compound, symmetry, case, observed, functional, result
AgGaGeSe4, No. 82, -1.2% axial strain in the [100] direction, -, r²SCAN, lowest optical-branch frequency at the BZ center (negative for an imaginary mode) 48.43 cm-1; direction-averaged optical dielectric constant 7.602; isotropically averaged refractive index n(λ → ∞) 2.757
CsAcSe2, No. 194, (11-20)-plane biaxial strain: +1.6%, -, r²SCAN, lowest optical-branch frequency at the BZ center (negative for an imaginary mode) 23.42 cm-1; direction-averaged optical dielectric constant 4.415; isotropically averaged refractive index n(λ → ∞) 2.101
omega-phase Ti, -, -, "Ti (P63/mmc): resistivity 48 μΩ cm (single crystal, along c, 273 K), electron–phonon coupling constant 0.38 (by McMillan's formula, from Tc and Debye temperature, mu* = 0.13); Ti (hexagonal, P63/mmc): resistivity 45.4 μΩ cm (single crystal, in the basal plane, 298 K)", r²SCAN, lowest optical-branch frequency at the BZ center (negative for an imaginary mode) 153.8 cm-1; phonon-induced electrical resistivity parallel to the basal plane at 300 K 57.78 uOhm cm; e-ph resistivity at 300 K (I ∥ c) 54.84 uOhm cm; electron-phonon coupling strength λ 0.368; electronic mean free path at T = 300 K 3.704 nm
MgCd4S5, I-4, -, -, PET-OMAD-S+D3(BJ) (machine-learned potential), "lowest optical-branch frequency at the BZ center (negative for an imaginary mode) 54.28 cm-1; κ_l,avg (300 K) 6.329 W/m·K; 300 K lattice thermal conductivity (LTC) transverse to the c axis 6.406 W/m·K; κ_L,c(300 K) 6.174 W/m·K; average lattice thermal conductivity of the isotopically pure crystal at 300 K 6.468 W/m·K"
RaMg2TeS2, No. 71, -, -, PET-MAD-S 1.6 (machine-learned potential), lowest optical-branch frequency at the BZ center (negative for an imaginary mode) 34.26 cm-1
beta-PbO2, -, (110)-plane biaxial strain: +1%, -, SG4, lowest optical-branch frequency at the BZ center (negative for an imaginary mode) 39.87 cm-1
Sr2LuWO6, No. 12, +4.5% [100]/[010] shear strain, -, PET-OMAD-S (machine-learned potential), lowest optical-branch frequency at the BZ center (negative for an imaginary mode) 67.33 cm-1
Zn5S2SeTe2, No. 160, -, -, GGA-PBEsol, lowest optical-branch frequency at the BZ center (negative for an imaginary mode) 32.91 cm-1